When MgSiN2 in P3m1 is calculated with PET-OMAD-S (machine-learned potential), the enthalpy of formation is -0.96 eV atom⁻¹.

We ran PET-MAD-S 1.6 (machine-learned potential) on B4N3P in Pmm2 and found that its volume per atom is 7.2 Å³/atom.

When gamma-GaSe in R3m (+1.5% biaxial strain in the (0001) plane) is calculated with r2SCAN+D4, the volume per atom is 25.2 Å³/atom. When unstrained GaSe (P63/mmc) is measured, the volume is 24.13 Å³/atom (diffraction).

When CdMgSSe in P3m1 is calculated with vdW-DF, the electron band mass is 0.16 m_0.

We ran PET-OMAD-S (machine-learned potential) on GeBi2SeTe3 in Imm2 and found that its volume per atom is 31.6 Å³/atom.

We ran GGA-PBEsol on TiMoN2 in P3m1 (-1.5% biaxial strain in the (10-10) plane) and found that its lattice parameter c is 16.24 Å, its theoretical density is 7.569 g/cm³, its avg. NN distance r_NN is 2.111 Å, its d_min(Mo–first shell) is 2.147 Å, its maximum first-shell bond length around molybdenum is 2.162 Å and its lattice strain Δd/d_0 of the (10-10) planes is 1.064 %.

When CdCr2SiO6 in P-3m1 is calculated with MACE-MPA-0 (machine-learned potential) (remark: doubtful: it relaxed to a cell whose proportions differ from the given one's by over 8%), the lowest optical phonon frequency at Γ (imaginary shown as negative) is -33.38 cm⁻¹.

We ran GGA-PBE on Ga3AlO6 in Cm (+1% biaxial strain in the (001) plane) and found that its electron band mass is 0.26 m_0.

When CdCl2 in R-3m (+2% uniaxial strain along [11-20]) is calculated with HSE06@PBE, the calculated band gap is 4.66 eV. Experimentally, unstrained CdCl2 (R-3m) has a band gap of 6.4 eV (single crystal, near-normal-incidence reflectance).

We ran r2SCANh on Sc3AlN4 in C2/m (+2.25% shear strain between [100] and [010]) and found that its calculated E_g (direct) is 2.418 eV.

When SnCl4 in C2/c is calculated with RPBE, the calculated band gap is 2.29 eV.

When InGa2P3 in P3m1 is calculated with r2SCAN meta-GGA, the volume per atom is 22.0 Å³/atom.

When CaZnO2 in P-4m2 (-1.5% biaxial strain in the (001) plane) is calculated with rigid-ion Morse (force field) (remark: doubtful: it relaxed to a cell whose proportions differ from the given one's by over 8%; without LO-TO splitting), the top zone-centre optical mode is 611 cm⁻¹.

When CuTa in Cmcm is calculated with PET-MAD-S 1.6 (machine-learned potential) (remark: doubtful: it relaxed to a cell whose proportions differ from the given one's by over 8%), the modulus of rigidity (Hill average) is 54.82 GPa, the E_VRH is 149.0 GPa, the Poisson's ratio from the Hill-averaged bulk and shear moduli is 0.359, the polycrystalline longitudinal elastic wave velocity v_l is 4.278 km s⁻¹, the S-wave velocity of the polycrystalline material is 2.008 km s⁻¹ and the θ_D from the mean sound velocity is 273.3 K.

We ran MACE-MPA-0 (machine-learned potential) on Ga3AlSb3As in R3m and found that its volume per atom is 28.3 Å³/atom.

We ran DFT-LDA on Mg2Zn3O5 in R-3m (+2% uniaxial strain along [11-20], other dimensions held) and found that its calculated E_g (direct) is 1.645 eV. When Zn0.6Mg0.4O (alloy, wurtzite, P63mc) is measured, the optical gap is 4.35 eV (film, 298 K, approximate, excitonic absorption edge, barrier layers, optical transmittance).